Simulation summary

| formula | space group | case | functional | remark | result | experimental value |
|---|---|---|---|---|---|---|
| GaAlO3 | Cm | Hg substituting for Ga (site 2 of 3), 1 in 9 | hybrid DFT (HSE06) | - | calculated maximum bandgap in the neighbourhood of the Fermi energy 2.379 eV; calculated electronic gap between occupied and empty levels 1.476 eV; net spin magnetic moment per cell 1 μ_B; maximum site-projected spin moment 0.251 μ_B | GaAlO3 (alloy, R-3c): band gap 6.45 eV (film, XPS energy-loss onset) |
| 6H-SiC | P6<sub>3</sub>mc, No. 186 | Mo-for-Si substitution (site 3 of 3), substitution level 1/24 | hybrid DFT (HSE06) | doubtful | calculated maximum bandgap in the neighbourhood of the Fermi energy 1.246 eV | undoped SiC (6H, P63mc): band gap 3.02 eV (low temperature) |
| Al12 As2 Ge1 P7 Sb2 | P1, No. 1 | closely spaced impurity pair | MS1 | - | calculated maximum bandgap in the neighbourhood of the Fermi energy 0.660 eV; calculated electronic gap between occupied and empty levels 0.323 eV | - |
| Cs2 Mn3 Te4 | Ibam, No. 72 | As-for-Te substitution, substitution level 1/16 | PBE0 | not the ground state; doubtful | calculated maximum bandgap in the neighbourhood of the Fermi energy 1.350 eV; calculated electronic gap between occupied and empty levels 1.350 eV | - |
| Cd1 Sb2 Se4 | C2/m, No. 12 | Hg-for-Sb substitution, substitution level 1/12 | HSE06+D3(BJ) | - | calculated maximum bandgap in the neighbourhood of the Fermi energy 0.778 eV; calculated electronic gap between occupied and empty levels 0.000 eV | - |
| Pb3O4 | P42/mbc | Ag substituting for Pb (3-fold site), 1 in 12 | DD-RSH-CAM | - | calculated maximum bandgap in the neighbourhood of the Fermi energy 2.371 eV; calculated electronic gap between occupied and empty levels 2.371 eV; net spin magnetic moment per cell 1 μ_B; maximum site-projected spin moment 0.526 μ_B | undoped Pb3O4 (red lead, P42/mbc): band gap 2.25 eV |
| Cd1 Se2 Te2 Zn3 | Pmm2, No. 25 | - | DFT (r2SCAN) | - | calculated maximum bandgap in the neighbourhood of the Fermi energy 1.231 eV; calculated electronic gap between occupied and empty levels 1.231 eV | - |
| Ga2 Hf1 Mg1 O6 | R3, No. 146 | - | DFT (r2SCAN) | - | calculated maximum bandgap in the neighbourhood of the Fermi energy 4.380 eV; calculated electronic gap between occupied and empty levels 4.380 eV | - |
| C1 N1 | Pnnm, No. 58 | Ga-for-C substitution, substitution level 1/32 | DFT (LDA) | - | calculated maximum bandgap in the neighbourhood of the Fermi energy 2.841 eV; calculated electronic gap between occupied and empty levels 0.000 eV | - |
| SiSn | C2 | - | DFT (LDA) | - | calculated maximum bandgap in the neighbourhood of the Fermi energy 0.289 eV; calculated electronic gap between occupied and empty levels 0.289 eV | - |
| Nb3 O6 Zr1 | R-3, No. 148 | Ta-for-Nb substitution, substitution level 1/12 | DFT-PBEsol | - | calculated maximum bandgap in the neighbourhood of the Fermi energy 0.917 eV; calculated electronic gap between occupied and empty levels 0.917 eV | - |
| CdGa2Se2Te2 | P1 | neutral Ga vacancy (site 2 of 2), 35-atom cell | HSE12s | doubtful | calculated maximum bandgap in the neighbourhood of the Fermi energy 0.619 eV | - |
| Cd1 Mg1 S1 Se1 | Pm, No. 6 | Br-for-S substitution (next to 3 Cd and 1 Mg), substitution level 1/8 | hybrid DFT (HSE06) | - | calculated maximum bandgap in the neighbourhood of the Fermi energy 2.314 eV; calculated electronic gap between occupied and empty levels 0.000 eV | - |
| Na3 Np1 O4 | Fmmm, No. 69 | N-for-O substitution (site 2 of 3), substitution level 1/16 | HLE16 | doubtful | calculated maximum bandgap in the neighbourhood of the Fermi energy 0.404 eV; calculated electronic gap between occupied and empty levels 0.000 eV | - |
| Pb6 S4 Se1 Te1 | Cm, No. 8 | neutral Pb vacancy (next to 3 S and 2 Te), simulation box of 36 atoms | hybrid DFT (HSE06) | - | calculated maximum bandgap in the neighbourhood of the Fermi energy 1.321 eV; calculated electronic gap between occupied and empty levels 1.321 eV | - |
| Li4 N6 Si2 Sr3 | C2/m, No. 12 | neutral Li self-interstitial, simulation box of 45 atoms | DFT (r2SCAN) | - | calculated maximum bandgap in the neighbourhood of the Fermi energy 2.471 eV; calculated electronic gap between occupied and empty levels 0.000 eV | - |
| As2 Cs1 Li4 Rb1 | Pmm2, No. 25 | Zn-for-Li substitution (site 1 of 2), substitution level 1/16 | SG4 | - | calculated maximum bandgap in the neighbourhood of the Fermi energy 0.409 eV; calculated electronic gap between occupied and empty levels 0.000 eV | - |
| Ca4 Ir1 O6 | R-3c, No. 167 | Hf-for-Ca substitution (6-fold site), substitution level 1/16 | TM | - | calculated maximum bandgap in the neighbourhood of the Fermi energy 2.552 eV; calculated electronic gap between occupied and empty levels 0.000 eV | - |
| La1 Li2 Na1 P2 | P-3m1, No. 164 | - | DFT (r2SCAN) | - | calculated maximum bandgap in the neighbourhood of the Fermi energy 1.051 eV; calculated electronic gap between occupied and empty levels 1.051 eV | - |
| Cu2ZnSnS4 | I-42m | Ti substituting for Sn, 1 in 5 | ωB97X | - | calculated maximum bandgap in the neighbourhood of the Fermi energy 6.188 eV; calculated electronic gap between occupied and empty levels 6.188 eV | - |
| Al1 Cr1 F6 | R-3, No. 148 | neutral Cu interstitial defect, simulation box of 32 atoms | hybrid DFT (HSE06) | - | calculated maximum bandgap in the neighbourhood of the Fermi energy 2.605 eV; calculated electronic gap between occupied and empty levels 0.000 eV; net spin magnetic moment per cell 13 μ_B; maximum site-projected spin moment 2.828 μ_B | - |
| Ag2AlAsS4 | P1 | - | PBEsol+D3(BJ) | - | calculated maximum bandgap in the neighbourhood of the Fermi energy 1.334 eV; calculated electronic gap between occupied and empty levels 1.334 eV | - |
| Cu1 In1 S2 | R3m, No. 160 | P-for-S substitution (next to 1 Cu and 3 In), substitution level 1/14 | hybrid DFT (HSE06) | - | calculated maximum bandgap in the neighbourhood of the Fermi energy 0.443 eV; calculated electronic gap between occupied and empty levels 0.000 eV | undoped Cu1 In1 S2 (I-42d): band gap 1.53 eV (bulk) |
| MgGa2SnN4 | Pm | - | DFT (LDA) | - | calculated maximum bandgap in the neighbourhood of the Fermi energy 1.000 eV; calculated electronic gap between occupied and empty levels 1.000 eV | - |
| Cd4 Mg2 Se1 Te5 | P3m1, No. 156 | I-for-Te substitution (site 1 of 5), substitution level 1/15 | DFT-PBEsol | doubtful: the moment doesn't fit the electron count, so bands are partly filled on this k-mesh | calculated maximum bandgap in the neighbourhood of the Fermi energy 0.423 eV; calculated electronic gap between occupied and empty levels 0.000 eV | - |
| Cs4Rb2SbBi | P-6m2 | Sr substituting for Cs (next to 1 Bi, 4 Cs, 3 Rb and 3 Sb), 1 in 16 | hybrid DFT (HSE06) | - | calculated maximum bandgap in the neighbourhood of the Fermi energy 0.263 eV; calculated electronic gap between occupied and empty levels 0.000 eV | - |
| ZrGe2N4 | R3m | Sn substituting for Ge (3-fold site), 1 in 8 | DD-RSH-CAM | - | calculated maximum bandgap in the neighbourhood of the Fermi energy 2.041 eV; calculated electronic gap between occupied and empty levels 2.041 eV | - |
| Al5 As2 Ga1 P4 | P3m1, No. 156 | In-for-Ga substitution, substitution level 1/4 | HSEsol | - | calculated maximum bandgap in the neighbourhood of the Fermi energy 1.589 eV; calculated electronic gap between occupied and empty levels 1.589 eV | - |
| Br4 Nb1 O1 Rb1 | C2, No. 5 | - | HISS | - | calculated maximum bandgap in the neighbourhood of the Fermi energy 3.354 eV; calculated electronic gap between occupied and empty levels 3.354 eV | - |
| Ge3 Si7 Sn2 | Pm, No. 6 | C-for-Ge substitution (site 2 of 3), substitution level 1/6 | hybrid DFT (HSE06) | - | calculated maximum bandgap in the neighbourhood of the Fermi energy 0.578 eV; calculated electronic gap between occupied and empty levels 0.578 eV | - |
| K2Mo2O7 | P-1 | F substituting for O (site 3 of 7), 1 in 28 | hybrid DFT (HSE06) | - | calculated maximum bandgap in the neighbourhood of the Fermi energy 2.643 eV; calculated electronic gap between occupied and empty levels 2.643 eV; net spin magnetic moment per cell 1 μ_B; maximum site-projected spin moment 0.504 μ_B | - |
| Cs1 Cu3 O2 | P-3m1, No. 164 | - | hybrid DFT (HSE06) | - | calculated maximum bandgap in the neighbourhood of the Fermi energy 2.888 eV; calculated electronic gap between occupied and empty levels 2.888 eV | - |